Calculated properties

Within rev-vdW-DF2, ordered PtS1.6Se0.4 (P-3m1) is found to have a volume per atom of 18.6 Å³ per atom.
Within SevenNet-l3i5 (machine-learned potential), CoNi2Ga (P4/mmm) (-1% biaxial strain in the (001) plane) is found to have a volume per atom of 11.4 Å³ per atom.
GaB4As3PSb (P1) was studied in SevenNet-l3i5+D3(BJ) (machine-learned potential), where its volume per atom equals 15.1 Å³ per atom.
Within MACE-MPA-0+D3(BJ) (machine-learned potential), C3H5N3O8 (Cmc21) (at 8 GPa) is found to have a volume per atom of 8.5 Å³ per atom. In the lab, C3H5N3O8 (Cmc21) at ambient pressure shows a volume of 10.48 Å³/atom (293 K, diffraction).
BaHgSi (P6_3/mmc) was studied in r2SCAN, where its volume per atom equals 29.7 Å³ per atom.
Within PET-OMat-S (machine-learned potential), Rh6Pt (C2/m) is found to have a volume per atom of 14.3 Å³ per atom.
Within PBEsol, CoFe (C2/m) (-1.5% biaxial strain in the (001) plane) is found to have a volume per atom of 9.7 Å³ per atom. Measurements on unstrained CoFe (Pm-3m) find a volume of 11.66 Å³/atom (diffraction).
Within r2SCAN, antiperovskite Ba3SnO (at 4 GPa) is found to have a volume per atom of 30.1 Å³ per atom. As measured, Ba3SnO (Pm-3m) at ambient pressure has a volume of 32.34 Å³/atom (diffraction).
SiO2 (I4_1/amd) (-1% uniaxial strain along [100]) was studied in MACE-MPA-0 (machine-learned potential), where its volume per atom equals 20.4 Å³ per atom. Experimentally, unstrained SiO2 (P3221) has a volume of 12.56 Å³/atom (298 K, diffraction).
Within r²SCAN+D3(BJ), Zr2TiSe3Te3 (P3m1) is found to have a volume per atom of 27.0 Å³ per atom.
Y3Pd2In7 (R-3m) was studied in PBEsol, where its volume per atom equals 22.6 Å³ per atom.
rutile GeO2 (+0.5% uniaxial strain along [100]) was studied in PET-OMat-S (machine-learned potential), where its volume per atom equals 9.8 Å³ per atom. Measurements on unstrained GeO2 (P42/mnm) find a volume of 9.20 Å³/atom (diffraction).
Ag2HfS2Se (C2/m) (+2% uniaxial strain along [010]) was studied in HSE06, where its volume per atom equals 23.3 Å³ per atom.
Within HSE06, Sr2NH (Fd-3m) is found to have a volume per atom of 19.7 Å³ per atom.
HfRu3N4 (C2/m) was studied in PBEsol, where its volume per atom equals 10.1 Å³ per atom.
Sc2CuO4 (I4/mmm) was studied in MACE-MPA-0 (machine-learned potential), where its volume per atom equals 10.9 Å³ per atom.
Within MACE-MPA-0 (machine-learned potential), TiCo5 (Cm) (+0.75% biaxial strain in the (010) plane) is found to have a volume per atom of 11.7 Å³ per atom.
Ti5Pt4NiGe5 (R3m) was studied in PET-OMat-S (machine-learned potential), where its volume per atom equals 17.4 Å³ per atom.
Within PBEsol, Ca2BiNbO6 (C2/m) (-1% uniaxial strain along [010]) is found to have a volume per atom of 13.7 Å³ per atom.
IrCo5Ni (Cmmm) (+2% biaxial strain in the (100) plane) was studied in PBEsol, where its volume per atom equals 11.1 Å³ per atom.
ordered MgSn0.5Si0.5As2 (I-4) (+1% biaxial strain in the (100) plane) was studied in r2SCAN, where its volume per atom equals 25.7 Å³ per atom.
Within r²SCAN+D3(BJ), C5H4N2Se2 (P2_1/m) is found to have a volume per atom of 11.8 Å³ per atom.
CGe13Si2 (P3m1) (+2% biaxial strain in the (0001) plane) was studied in PET-MAD-S 1.6 (machine-learned potential), where its volume per atom equals 21.8 Å³ per atom.
Within r2SCAN, Ru4Si3Ge3 (C222) is found to have a volume per atom of 14.5 Å³ per atom.
anatase TiO2 (-0.5% uniaxial strain along [100]) was studied in MACE-MPA-0 (machine-learned potential), where its volume per atom equals 11.8 Å³ per atom. Experimentally, unstrained TiO2 (I41/amd) has a volume of 11.35 Å³/atom (298 K, diffraction).
Within r2SCAN, Co3Ga2In2 (R-3m) (-0.75% biaxial strain in the (10-10) plane) is found to have a volume per atom of 14.6 Å³ per atom.
TiRu3Al5 (Imm2) (at 7.5 GPa) was studied in PBEsol, where its volume per atom equals 15.8 Å³ per atom.
Al4N2PAs (R3m) (+2.4% biaxial strain in the (11-20) plane) was studied in r2SCAN, where its volume per atom equals 16.0 Å³ per atom.
Ti3Si (Pm-3n) was studied in MS-B86bl, where its volume per atom equals 15.7 Å³ per atom.
Within r²SCAN+rVV10, V2CrRh5 (Imm2) (remark: doubtful) is found to have a volume per atom of 13.3 Å³ per atom.
CsBiSSe (R3m) (-0.8% biaxial strain in the (0001) plane) was studied in r²SCAN+SOC, where its volume per atom equals 32.3 Å³ per atom.
Co9AgCu2 (P-1) (-0.5% biaxial strain in the (001) plane) was studied in PBEsol, where its volume per atom equals 11.1 Å³ per atom.